| Compound | Symmetry | Case | Method | Remark | Result | lab value |
|---|---|---|---|---|---|---|
| Al8Mn4Gd | I4/mmm | - | PBE+U | - | a-axis length 8.861 Å; unit-cell edge length c 5.047 Å | a = 8.887, c = 5.119 Å (CeMn4Al8 type) |
| W4S5Te3 | P3m1 | -1% uniaxial strain along [1-100] | PBE+D3(BJ) | - | a-axis length 3.252 Å; unit-cell edge length c 25.54 Å; crystal density 9.023 g cm⁻³; average nearest-neighbor distance 2.512 Å; minimum first-shell distance around S 2.409 Å; longest center-to-vertex distance in the S coordination polyhedron 2.435 Å | - |
| LaFeO3 | R-3c | at 3 GPa | DFT-PBEsol | - | a-axis length 5.408 Å; unit-cell edge length c 13.02 Å; crystal density 7.336 g cm⁻³; average nearest-neighbor distance 2.024 Å; shortest interatomic distance involving Fe 1.918 Å | LaFeO3 (perovskite, Pnma) at ambient pressure: density 6.631 g/cm³ (from unit-cell volume) |
| anatase TiO2 | I41/amd | +2% biaxial strain in the (001) plane | DFT-PBEsol | - | a-axis length 3.855 Å; unit-cell edge length c 9.297 Å; crystal density 3.840 g cm⁻³; average nearest-neighbor distance 1.961 Å; minimum first-shell distance around Ti 1.961 Å; longest center-to-vertex distance in the Ti coordination polyhedron 1.965 Å | unstrained TiO2 (anatase, I41/amd): a = 3.785, c = 9.513 Å (powder, diffraction database), density 3895 kg/m³, or 3.895 g/cm³ (theoretical (X-ray) density) |
| HfSn3S2Se6 | P3m1 | -0.8% biaxial strain in the (0001) plane | PBE+D3(BJ) | - | a-axis length 3.740 Å; unit-cell edge length c 24.12 Å; crystal density 6.095 g cm⁻³; average nearest-neighbor distance 2.660 Å; minimum first-shell distance around Sn 2.607 Å; longest center-to-vertex distance in the Sn coordination polyhedron 2.704 Å | - |
| Pt3NiGe2Si2 | Pm | +3% biaxial strain in the (100) plane | DFT-PBEsol | - | a-axis length 5.316 Å; b lattice parameter 3.703 Å; unit-cell edge length c 6.218 Å; crystal density 11.47 g cm⁻³; average nearest-neighbor distance 2.416 Å; minimum first-shell distance around Si 2.358 Å | - |
| NaGaSi2O6 | C2/c | +2.25% uniaxial strain along [010] | DFT-PBE | - | a-axis length 9.683 Å; b lattice parameter 9.029 Å; unit-cell edge length c 5.323 Å; crystal density 3.679 g cm⁻³; average nearest-neighbor distance 1.743 Å; minimum first-shell distance around Ga 1.956 Å | NaGaSi2O6 (C2/c): a = 9.555, b = 8.701, c = 5.269 Å (single crystal, 295 K, single-crystal X-ray diffraction, on the paper's own axes) |
| La4PdGe8 | Pmm2 | at 5 GPa | DFT-PBEsol | - | a-axis length 4.027 Å; b lattice parameter 4.168 Å; unit-cell edge length c 16.78 Å; crystal density 7.327 g cm⁻³; average nearest-neighbor distance 2.730 Å | - |
| Ge2Sb4Se3Te5 | R3m | +1.5% biaxial strain in the (0001) plane | rev-vdW-DF2 | - | a-axis length 4.250 Å; unit-cell edge length c 79.17 Å; crystal density 6.062 g cm⁻³; average nearest-neighbor distance 2.934 Å; minimum first-shell distance around Ge 2.731 Å; longest center-to-vertex distance in the Ge coordination polyhedron 2.849 Å | - |
| Fe2CaO4 | Cmcm | - | DFT-PBEsol | - | a-axis length 3.057 Å; b lattice parameter 9.577 Å; unit-cell edge length c 9.732 Å; crystal density 5.030 g cm⁻³; average nearest-neighbor distance 1.985 Å; minimum first-shell distance around O 1.886 Å | Fe2CaO4 (Pnma): density 4.68 g/cm³ |
| Sn2NiCo | Pmm2 | - | DFT-PBE | - | a-axis length 3.421 Å; b lattice parameter 3.703 Å; unit-cell edge length c 5.294 Å; crystal density 8.791 g cm⁻³; average nearest-neighbor distance 2.554 Å | - |
| Al2Fe15Eu2C3 | R-3m | - | PBE+U | - | a-axis length 8.744 Å; unit-cell edge length c 12.55 Å | - |
| TiHfN2 | C2/m | R-3m order | DFT-r2SCAN | - | a-axis length 10.23 Å; b lattice parameter 3.114 Å; unit-cell edge length c 8.787 Å; crystal density 9.971 g cm⁻³; average nearest-neighbor distance 2.188 Å | - |
| GaIn2AsSb2 | Imm2 | - | DFT-PBE | - | a-axis length 4.482 Å; b lattice parameter 13.49 Å; unit-cell edge length c 6.331 Å; crystal density 5.358 g cm⁻³; average nearest-neighbor distance 2.658 Å; minimum first-shell distance around Sb 2.688 Å | - |
| MgPbO2 | - | sheet | DFT-PBEsol | - | a-axis length 3.969 Å; average nearest-neighbor distance 2.131 Å; vertical height h between the lowest and highest atoms 10.74 Å; minimum first-shell distance around O 1.986 Å; longest center-to-vertex distance in the O coordination polyhedron 2.318 Å | - |
| WVHfN3 | P3m1 | at 4.5 GPa | DFT-PBE | doubtful: the cell's symmetry or starting geometry may have kept it from a lower structure | a-axis length 3.040 Å; unit-cell edge length c 7.576 Å; crystal density 12.47 g cm⁻³; average nearest-neighbor distance 2.138 Å; average distance from the W site to its 6 nearest neighbors 2.178 Å | - |
| pyrochlore Mn2Tb2O7 | - | - | PBE+U | - | a-axis length 10.06 Å | a = 9.972 Å |
| Al2BN3 | P63mc | - | DFT-PBEsol | - | a-axis length 2.948 Å; unit-cell edge length c 14.36 Å; crystal density 3.284 g cm⁻³; average nearest-neighbor distance 1.720 Å | - |
| SnSi4Ge5 | Cm | -1% uniaxial strain along [001] | DFT-r2SCAN | - | a-axis length 13.23 Å; b lattice parameter 4.004 Å; unit-cell edge length c 9.693 Å; crystal density 4.400 g cm⁻³; average nearest-neighbor distance 2.408 Å; minimum first-shell distance around Si 2.373 Å | - |
| BiGaFe3Mn3 | P-6m2 | -3% uniaxial strain along [0001] | DFT-PBE | - | a-axis length 5.484 Å; unit-cell edge length c 4.112 Å; crystal density 9.474 g cm⁻³; average nearest-neighbor distance 2.514 Å; minimum first-shell distance around Ga 2.661 Å; longest center-to-vertex distance in the Ga coordination polyhedron 2.749 Å | - |
| BiFeO3 | P4mm | -0.8% biaxial strain in the (001) plane | rev-vdW-DF2 | - | a-axis length 3.685 Å; unit-cell edge length c 4.797 Å; crystal density 7.975 g cm⁻³; average nearest-neighbor distance 1.993 Å; minimum first-shell distance around Fe 1.858 Å; longest center-to-vertex distance in the Fe coordination polyhedron 1.961 Å | unstrained BiFeO3 (R3c): density 8.31 g/cm³ (polycrystal, pycnometer) |
| AlNaSi | P4/nmm | -0.75% uniaxial strain along [001] | DFT-PBEsol | - | a-axis length 4.108 Å; unit-cell edge length c 7.243 Å; crystal density 2.120 g cm⁻³; average nearest-neighbor distance 2.734 Å; minimum first-shell distance around Na 3.084 Å; longest center-to-vertex distance in the Na coordination polyhedron 3.514 Å | unstrained AlNaSi (P4/nmm): a = 4.119, c = 7.362 Å (polycrystal) |
| CuYOS | Pmm2 | at 10 GPa | DFT-PBEsol | - | a-axis length 3.714 Å; b lattice parameter 4.193 Å; unit-cell edge length c 3.909 Å; crystal density 5.470 g cm⁻³; average nearest-neighbor distance 2.112 Å; longest center-to-vertex distance in the Cu coordination polyhedron 2.277 Å | - |
| SnCuAg2 | Pmn21 | -1.5% biaxial strain in the (001) plane | DFT-r2SCAN | - | a-axis length 4.572 Å; b lattice parameter 4.933 Å; unit-cell edge length c 6.075 Å; crystal density 9.647 g cm⁻³; average nearest-neighbor distance 2.808 Å; minimum first-shell distance around Ag 2.800 Å | - |
| TaOS | Pmn21 | - | DFT-PBEsol | - | a-axis length 3.101 Å; b lattice parameter 5.643 Å; unit-cell edge length c 5.242 Å; crystal density 8.292 g cm⁻³; average nearest-neighbor distance 2.105 Å; minimum first-shell distance around S 2.355 Å | - |
| NaCsF2 | R-3m | +0.5% biaxial strain in the (0001) plane | DFT-PBE | - | a-axis length 3.825 Å; unit-cell edge length c 19.17 Å; crystal density 3.977 g cm⁻³; average nearest-neighbor distance 2.637 Å; minimum first-shell distance around Cs 2.947 Å; longest center-to-vertex distance in the Cs coordination polyhedron 2.947 Å | - |
| SnF2 | P41212 | - | DFT-PBE | - | a-axis length 5.287 Å; crystal density 4.338 g cm⁻³; longest center-to-vertex distance in the Sn coordination polyhedron 2.367 Å | SnF2 (monoclinic, C2/c): density 4.78 g/cm³ (292 K) |
| GaInNAs | P3m1 | -1% biaxial strain in the (0001) plane | DFT-PBEsol | - | a-axis length 3.719 Å; unit-cell edge length c 18.64 Å; crystal density 6.102 g cm⁻³; average nearest-neighbor distance 2.194 Å; minimum first-shell distance around Ga 1.928 Å; longest center-to-vertex distance in the Ga coordination polyhedron 2.432 Å | - |
| C54 TiGe2 | Fddd | -2.25% biaxial strain in the (001) plane | DFT-r2SCAN | - | a-axis length 4.931 Å; b lattice parameter 8.429 Å; unit-cell edge length c 8.830 Å; crystal density 6.991 g cm⁻³; average nearest-neighbor distance 2.624 Å; minimum first-shell distance around Ge 2.624 Å | TiGe2 (Fddd): a = 8.618, b = 5.037, c = 8.796 Å (powder XRD, on the paper's own axes); unstrained TiGe2 (TiSi2 type, Fddd): density 6.69 g/cm³ (X-ray) |
| AgLiSe | P21 | +1% biaxial strain in the (001) plane | DFT-PBEsol | - | a-axis length 4.146 Å; b lattice parameter 7.944 Å; unit-cell edge length c 6.683 Å; crystal density 5.849 g cm⁻³; average nearest-neighbor distance 2.639 Å; minimum first-shell distance around Li 2.606 Å | - |
| TiZrBa2O6 | P4/mmm | +1% biaxial strain in the (001) plane | DFT-PBE | - | a-axis length 5.889 Å; unit-cell edge length c 4.134 Å; crystal density 5.904 g cm⁻³; average nearest-neighbor distance 2.217 Å; minimum first-shell distance around Zr 2.067 Å; longest center-to-vertex distance in the Zr coordination polyhedron 2.145 Å | - |
| GeSiO4 | P21/c | +1% uniaxial strain along [100] | DFT-PBE | - | a-axis length 5.208 Å; b lattice parameter 4.338 Å; unit-cell edge length c 5.169 Å; crystal density 5.159 g cm⁻³; average nearest-neighbor distance 1.795 Å; minimum first-shell distance around O 1.772 Å | - |